DFT results

When Cu2NiSnO4 [P2/m, monoclinic] is calculated with PBEsol, the largest local spin magnetic moment μ_spin is 1.524 μB.

We ran HISS on WVMo2S8 [P-6m2, hexagonal] (on the lattice of WHfMo2S8) and found that its largest local spin magnetic moment μ_spin is 1.202 μB.

We ran PBEsol0 on RbCrS2 [R3m, rhombohedral] (-1% biaxial strain in the (10-10) plane) and found that its largest local spin magnetic moment μ_spin is 3.006 μB, its ΔE vs. the undeformed cell is 1.773 meV per atom and its average in-plane stress (σ_xx + σ_yy)/2 (tensile > 0) is -1.380 GPa.

When GeCu2O4 (I41/amd) is measured, the ordered moment is 0.89 μB (for Cu, 2 K, neutron powder diffraction). We ran r2SCAN+D3(BJ)-ATM on GeCu2O4 [Fddd, orthorhombic] and found that its largest local spin magnetic moment μ_spin is 0.686 μB.

In the lab, unstrained BiFeO3 (R3c) shows an ordered moment of 3.8 μB (for Fe, approximate). When rhombohedral BiFeO3 (-3% biaxial strain in the (0001) plane, other dimensions held) is calculated with LDA+U, the largest local spin magnetic moment μ_spin is 4.080 μB.

We ran r2SCAN+rVV10 on MgCrF6 [R-3, rhombohedral] and found that its largest local spin magnetic moment μ_spin is 1.728 μB.

We ran HISS on Ba2OsBiO6 [R-3, rhombohedral] (at 1.5 GPa) (remark: not the ground state) and found that its largest local spin magnetic moment μ_spin is 1.763 μB.

We ran LAK on La2GaCoO6 [R-3, rhombohedral] (on the lattice of La2InGaO6) and found that its largest local spin magnetic moment μ_spin is 3.071 μB.

We ran r2SCAN on AgCuAsO4 [I-4, tetragonal] (+1.5% shear strain between [100] and [001]) and found that its largest local spin magnetic moment μ_spin is 0.660 μB, its ΔE vs. the undeformed cell is 0.207 meV per atom and its σ_shear is 0.328 GPa.

We ran r2SCAN on VNb [Fd-3m, cubic] (on the lattice of TaNb) (remark: doubtful) and found that its largest local spin magnetic moment μ_spin is 1.661 μB.

We ran HSEsol on CsLiMnTe2 [I-4m2, tetragonal] (+0.8% biaxial strain in the (001) plane) (remark: not the ground state) and found that its largest local spin magnetic moment μ_spin is 4.623 μB, its ΔE vs. the undeformed cell is 0.557 meV per atom and its average in-plane stress (σ_xx + σ_yy)/2 (tensile > 0) is 0.347 GPa.

We ran HSE06 on Sr2CoZnO2Se2 [P3m1, trigonal] (remark: not the ground state) and found that its largest local spin magnetic moment μ_spin is 2.465 μB.

When PuCl3 [P63/m, hexagonal] (+1.5% biaxial strain in the (0001) plane) is calculated with PBEsol+SOC, the largest local spin magnetic moment μ_spin is 4.646 μB and the largest single-atom μ_orb (magnitude) is 3.424 μB.

When BaSrCrTaO6 [F-43m] (at 8 GPa) is calculated with PBEsol+SOC (remark: not the ground state), the largest local spin magnetic moment μ_spin is 2.632 μB and the largest single-atom μ_orb (magnitude) is 0.044 μB.

When hexagonal Gd2O3 (-3.6% biaxial strain in the (10-10) plane) is calculated with r2SCAN, the largest local spin magnetic moment μ_spin is 6.905 μB, the ΔE vs. the undeformed cell is 17.15 meV per atom and the average in-plane stress (σ_xx + σ_yy)/2 (tensile > 0) is -5.513 GPa.

We ran PBEsol on RbCeS2 [R-3m, rhombohedral] (+1.2% uniaxial strain along [1-100]) and found that its largest local spin magnetic moment μ_spin is 0.908 μB, its ΔE vs. the undeformed cell is 0.756 meV per atom and its uniaxial tensile stress (negative in compression) is 0.724 GPa.